formula & space group & case & theory & remark & atomic volume [Å3/atom] & lab value \\
\hline
Cd$_{4}$BeTe$_{5}$ & I-4 & - & DFT-r2SCAN & - & 32.2 & - \\
Sn$_{2}$AgSb & R-3m & -0.5% biaxial strain in the (0001) plane & DFT (LDA) & - & 25.0 & - \\
C6H8O4 & P1 & - & HSE06+D3 & - & 8.7 & volume 9.21 Å³/atom (293 K, diffraction) \\
Ni3P & P6322 & - & vdW-DF3-opt2 & - & 12.1 & Ni3P (I-4): volume 10.98 Å³/atom (diffraction) \\
AuV$_{2}$ & C2/m & - & DFT-HSE06 & - & 14.5 & - \\
Nb$_{2}$CSe$_{2}$ & R-3m & - & r2SCAN+D3(BJ) & - & 17.2 & - \\
Al$_{2}$CoIr & P4/mmm & +1% biaxial strain in the (001) plane & MS1 & - & 12.6 & - \\
Ir2RhCu21 & P2/m & - & DFT-PBEsol & - & 11.7 & - \\
AlAgMg$_{2}$S$_{4}$ & I-4 & - & DFT-HSE06 & - & 22.0 & - \\
GaAlMn$_{2}$Ge$_{2}$ & Imma & no spin & DFT-PBEsol & - & 14.3 & - \\
AlGaFe & Pmmm & - & DFT (LDA) & - & 14.3 & - \\
orthorhombic SiS2 & Ibam & - & r2SCAN+D3(BJ) & - & 24.1 & volume 24.96 Å³/atom (diffraction) \\
W$_{4}$Ti & I4/m & - & DFT-PBEsol & - & 15.6 & - \\
Ru$_{5}$WSi$_{4}$ & P4/mmm & - & DFT-r2SCAN & - & 12.8 & - \\
molybdenum dioxide & Pa-3 & - & MACE-MPA-0 (machine-learned potential) & - & 11.3 & MoO2 (P21/c): volume 10.96 Å³/atom (diffraction) \\
C4H12P10S8 & P-1 & at 1 GPa & rVV10 & - & 15.5 & - \\
zinc gallium selenide & Fd-3m & - & DFT-PBEsol & - & 21.5 & - \\
Pb5MgSe3Te3 & P3m1 & -3% biaxial strain in the (11-20) plane & GFN1-xTB (tight binding) & - & 26.3 & - \\
SnLa$_{4}$SiGe$_{4}$ & P4/m & - & PET-OMat-S (machine-learned potential) & - & 25.7 & - \\
Nb2FeCoNi2GaAl & Pmm2 & - & DFT-PBEsol & - & 12.8 & - \\
Lu$_{3}$Ca$_{3}$As$_{2}$PS$_{3}$ & Cm & - & DFT-HSE06 & - & 23.2 & - \\
Cu$_{3}$AgRu$_{2}$ & Amm2 & +3% uniaxial strain along [001] & PET-OMat-S (machine-learned potential) & - & 13.9 & - \\
In$_{6}$N$_{2}$P$_{3}$Sb & Pm & +1% biaxial strain in the (010) plane & DFT-PBEsol & - & 23.1 & - \\
Ag2NiGeSe4 & I-4 & spins alternating (110) planes & HISS & doubtful & 24.5 & - \\
Cu$_{3}$CaSi$_{2}$ & P6/mmm & - & SevenNet-0 (machine-learned potential) & - & 15.5 & - \\
GeSn$_{8}$C & R3m & at 0.5 GPa & DFT-r2SCAN & - & 29.9 & - \\
aluminum selenide & Pna2$_{1}$ & at 3 GPa & DFT-PBEsol & - & 20.5 & Al2Se3 (Cc) at ambient pressure: volume 24.63 Å³/atom (diffraction) \\
C$_{6}$H$_{16}$Cu$_{2}$N$_{2}$O$_{12}$ & P-1 & at 0.5 GPa & rVV10 & - & 8.9 & C6H16Cu2N2O12 (P-1) at ambient pressure: volume 9.22 Å³/atom (293 K, diffraction) \\
LiNCO & R3m & - & OFR2 & - & 10.5 & - \\
LaBiTe & P4/nmm & - & vdW-DF-cx & - & 32.0 & - \\
VTiO$_{4}$ & I4$_{1}$md & -1% uniaxial strain along [100] & DFT-r2SCAN & - & 10.1 & - \\
Ir$_{9}$MnV$_{2}$ & P4/mmm & - & DFT-r2SCAN & not the ground state & 13.9 & - \\